DFT results

| crystal | space group | case | method | remark | result | experimental value |
|---|---|---|---|---|---|---|
| lithium niobate (LiNbO3) | #127 | - | MS2 | doubtful: it includes the strain energy of another functional's geometry | formation energy from the elements -2.5 eV/atom | LiNbO3 (R3c): formation enthalpy = -1338 kJ/mol |
| Ni3Cu3Sn2 | #38 | +2.4% biaxial strain in the (100) plane | MACE-MPA-0 (machine-learned potential) | - | average volume per atom 14 A^3/atom | - |
| Mg3ZnSi2O8 | #166 | - | HSE | - | calculated band gap 5.6 eV | - |
| SnGe7 | #8 | at 1 GPa | GGA-PBE | - | DOS within ~0.2 eV of E_F 0.036 states/eV per atom | - |
| GaAl3O6 | #6 | - | PBE0@PBE | - | calculated band gap 5.5 eV | GaAl3O6 (alloy, R-3c): band gap = 7.88 eV (film, XPS energy-loss onset) |
| 15R-silicon carbide | - | +0.5% biaxial strain in the (0001) plane | GGA-PBEsol | - | wavenumber of the lowest-lying optical phonon at the Brillouin zone centre (negative if imaginary) 161.5 1/cm; ⟨ε_∞⟩ 7.207; n_avg (long-wavelength limit, mean over directions) 2.685; optical birefringence (extraordinary minus ordinary) 0.043 | SiC (15-layer polytype, R3m): size of the birefringence = 0.0474 (doped, at 584 nm, interference fringes in a prism); unstrained SiC (15R, R3m): electronic permittivity = 6.52 (in the basal plane, 300 K), refractive index = 2.65 (in the basal plane) |
| barium stannate (BaSnO3) | #74 | -1.6% uniaxial strain along [001] | PET-MAD-S 1.6+D3(BJ) (machine-learned potential) | doubtful | E_strain 3.012 meV/atom; uniaxial stress σ (positive in tension) -4.307 GPa | - |
| cubic tungsten trioxide | - | +1.6% uniaxial strain along [001], other dimensions held | LDA | without LO-TO splitting | maximum zone-center phonon frequency (no LO-TO splitting) 597 1/cm | - |